Computed values

According to PBEsol, Ga (Cmce, No. 64) (+1% biaxial strain in the (100) plane, other dimensions held) (remark: doubtful: the k-mesh, or the interpolation on it, may be too coarse) has a nearest-neighbor distance averaged over all atoms of 2.512 angstrom, a shortest Ga–neighbor distance in the first coordination shell of 2.512 angstrom and a longest Ga bond length in the first coordination shell of 2.798 angstrom. According to PBE, Hf1 O2 (C2/m, No. 12) has an average volume per atom of 14.7 Å³/atom. In the lab, Hf1 O2 (P21/c) shows a volume of 11.53 Å³/atom (diffraction). At the LDA level, Ag2 Cu2 F1 P1 (P4mm, No. 99) (at 10 GPa) shows an electronic DOS in a window of about ±0.2 eV centered on the Fermi energy of 0.238 states/eV per atom. At the PET-OMat-S (machine-learned potential) level, Hf5 Si8 Ta3 (Pmm2, No. 25) (remark: without LO-TO splitting) shows a maximum zone-center phonon frequency (no LO-TO splitting) of 358 cm⁻¹. At the PET-OMat-S+D3(BJ) (machine-learned potential) level, Cr1 Li1 O2 (C2/m, No. 12) shows an average volume per atom of 8.9 Å³/atom. Experiment gives Cr1 Li1 O2 (R-3m) a volume of 8.76 Å³/atom (diffraction). At the PBEsol+U level, ordered SnHf$_{0.5}$Ti$_{0.5}$O$_3$ (P4/mmm, No. 123) (remark: doubtful) shows an electron effective mass of 0.80 m0. According to PBE, Nb2C (P-3m1) has a lowest optical phonon frequency at Γ (imaginary shown as negative) of 146.8 cm⁻¹. At the PBEsol level, Au1 Hg3 (Pm$\bar{3}$m, No. 221) shows an average volume per atom of 20.7 Å³/atom. At the LDA level, AlP2N3 (C2/m) (remark: doubtful: it includes the strain energy of another functional's geometry) shows a formation energy from the elements of -0.40 eV per atom. At the HSEsol level, Pb4 Se5 Sn1 (I4/mmm, No. 139) shows a theoretical band gap of 0.30 eV. At the PBEsol level, NiFe (P-6m2) shows a mean carrier speed at the Fermi energy of 3.327 10⁵ m/s, a spin polarization ratio near the Fermi energy of -47.54 % and a maximum site-projected spin moment of 2.429 μB. In experiments on Fe0.5Ni0.5 (alloy, Fm-3m), the ordered moment is 2.6 μB (for Fe, neutron diffraction and magnetometry). At the MACE-MPA-0 (machine-learned potential) level, Cd3 In2 O8 Sn1 (Cm, No. 8) shows a lowest optical phonon frequency at Γ (imaginary shown as negative) of 48.27 cm⁻¹. At the r2SCAN level, marcasite FeTe2 (Pnnm) shows an average volume per atom of 21.1 Å³/atom. When it is measured, the volume is 21.44 Å³/atom (diffraction). At the PBE+D3 level, Ag1 Br1 Cl1 Li1 (P4/mmm, No. 123) (+2.4% biaxial strain in the (100) plane, other dimensions held) (remark: without LO-TO splitting) shows a maximum zone-center phonon frequency (no LO-TO splitting) of 140 cm⁻¹. According to r2SCAN, Al2 La1 Lu1 O6 (R32, No. 155) (+1.2% biaxial strain in the (0001) plane) has an electron effective mass of 1.59 m0. At the GW (G0W0 from PBE) level, rutile TiO$_2$ (-2% uniaxial strain along [001]) shows a theoretical minimum vertical band gap of 3.268 eV. Measurements on unstrained TiO2 (rutile, P42/mnm) find a smallest direct gap of 3.2 eV. According to LDA, Mn1 O1 (P4$_2$/mmc, No. 131) (remark: not the ground state) has a magnetization M of 1.40 μ_B/atom. At the r²SCAN+rVV10 level, Co1 Pt1 (Pm$\bar{3}$m, No. 221) (remark: without LO-TO splitting) shows a maximum zone-center phonon frequency (no LO-TO splitting) of 202 cm⁻¹. At the PBEsol level, ordered In$_{0.25}$Ga$_{0.5}$Al$_{0.25}$Sb (R3m, No. 160) (remark: without LO-TO splitting) shows a maximum zone-center phonon frequency (no LO-TO splitting) of 315 cm⁻¹. At the PET-OMat-S (machine-learned potential) level, VRuSi (F-43m) shows an average volume per atom of 15.5 Å³/atom. At the rev-vdW-DF2 level, BiBr3 (P6322) (-3% biaxial strain in the (0001) plane) shows a hole effective mass (harmonic mean over directions) of 3.571 m0, an elastic strain energy of 7.178 meV per atom and a mean biaxial stress (tension positive) of -1.188 GPa. At the PET-MAD-S 1.6 (machine-learned potential) level, lonsdaleite Si shows a shear modulus (VRH average) of 55.51 GPa, an aggregate Young's modulus Y (VRH) of 137.4 GPa, a relative energy (diamond lattice taken as zero) of 15.99 meV per atom, a Hill-averaged Poisson ratio of 0.237, a Vickers hardness (empirical model) of 8.382 GPa and a v$_L$ (polycrystal) of 8.359 km s⁻¹. In the lab, Si (Fd-3m) shows a shear modulus of 64 GPa (300 K), a Young's modulus of 163 GPa (single crystal, listed for {111} crack plane), a Poisson's ratio of 0.28 (298 K), a Vickers hardness of 12 GPa and a longitudinal speed of sound of 8.4 km/s (298 K). According to PET-OMat-S (machine-learned potential), Al3 Cu1 Ni1 Pt1 (P4mm, No. 99) has a formation energy from the elements of -0.60 eV per atom. According to AM05, Cl3 K1 Na2 (Immm, No. 71) (+1% uniaxial strain along [100]) has an elastic strain energy of 0.234 meV per atom and a uniaxial stress (+ tensile, − compressive) of 0.284 GPa. At the SevenNet-l3i5 (machine-learned potential) level, Ba1 La1 O6 Ru2 (Fm$\bar{3}$m, No. 225) shows a lowest optical phonon frequency at Γ (imaginary shown as negative) of -234.3 cm⁻¹. At the LDA level, WSn2S6 (P-3m1) shows an average volume per atom of 19.8 Å³/atom. At the PET-OMat-S (machine-learned potential) level, GaAlNP (R3m) shows an elastic stiffness constant C$_{44}$ of 53.68 GPa, a Hill-averaged Poisson ratio of 0.268, a Vickers hardness (empirical model) of 8.105 GPa, a v$_L$ (polycrystal) of 6.773 km s⁻¹, a transverse sound velocity v$_t$ of the polycrystalline aggregate of 3.813 km s⁻¹ and a θ$_D$ from elastic constants of 501.9 K. At the HSE06 level, Ba2 O6 Sn1 Ti1 (P4/mmm, No. 123) (-2.4% biaxial strain in the (100) plane) (remark: doubtful: it includes the strain energy of another functional's geometry) shows an elastic strain energy of 0.715 meV per atom. According to r2SCAN, Fe3 Si1 (Fm$\bar{3}$m, No. 225) (on the lattice of Fe3Ga) has an electronic DOS in a window of about ±0.2 eV centered on the Fermi energy of 0.774 states/eV per atom, a mean carrier speed at the Fermi energy of 3.847 10⁵ m/s, a spin polarization ratio near the Fermi energy of -48.85 % and a maximum site-projected spin moment of 2.636 μB. Measurements on unstrained Fe3 Si1 (Fm-3m) find an ordered moment of 1.2 μB (for Fe). At the PBEsol level, Cu3 Se2 Te1 (P3m1, No. 156) (+2% biaxial strain in the (0001) plane) shows an ε$_⊥$ (normal to the (0001) plane) of -1.134 %. According to LDA, C3 Si3 Sn2 (Cm, No. 8) (+2.25% uniaxial strain along [001]) has a theoretical band gap of 0.00 eV. According to PBE+U, Rb2VOF5 (Cmcm) has a theoretical gap between occupied and unoccupied bands at the sampled k-points (may overestimate the band gap, reported as 0 below 0.1 eV) of 3.20 eV.